According to DFT-HSE06, Pb3As4O9 (R3m) (temperature: 300) has a c-axis lattice thermal conductivity at room temperature from the Boltzmann transport equation with HSE06 of 0.97 W m⁻¹ K⁻¹.
At the DFT-HSE06 level, MgPtTeO6 (P42nm) (temperature: 300) shows a c-axis lattice thermal conductivity at room temperature from the Boltzmann transport equation with HSE06 of 42.32 W m⁻¹ K⁻¹.
At the DFT-HSE06 level, BeSiO3 (Ibam) (temperature: 300) shows a c-axis lattice thermal conductivity at room temperature from the Boltzmann transport equation with HSE06 of 28.63 W m⁻¹ K⁻¹.
At the DFT-HSE06 level, Hf2TiO6 (Pbcn) (temperature: 300) shows a c-axis lattice thermal conductivity at room temperature from the Boltzmann transport equation with HSE06 of 5.00 W m⁻¹ K⁻¹.
According to DFT-HSE06, silver magnesium vanadium oxide (AgMg4V3O12) (I-42d) (temperature: 300) has a c-axis lattice thermal conductivity at room temperature from the Boltzmann transport equation with HSE06 of 2.10 W m⁻¹ K⁻¹.
According to DFT-HSE06, chalcopyrite CuAlS2 (temperature: 300) has a c-axis lattice thermal conductivity at room temperature from the Boltzmann transport equation with HSE06 of 6.13 W m⁻¹ K⁻¹.
According to DFT-HSE06, lutetium nitride (LuN) (Fm-3m) (temperature: 300) has a c-axis lattice thermal conductivity at room temperature from the Boltzmann transport equation with HSE06 of 30.40 W m⁻¹ K⁻¹.
At the DFT-HSE06 level, rhombohedral LaAlO3 (R-3c) (temperature: 300) shows a c-axis lattice thermal conductivity at room temperature from the Boltzmann transport equation with HSE06 of 10.42 W m⁻¹ K⁻¹. In experiments on LaAlO3 (R-3c), the thermal conductivity is 9 W/(m K) (295 K).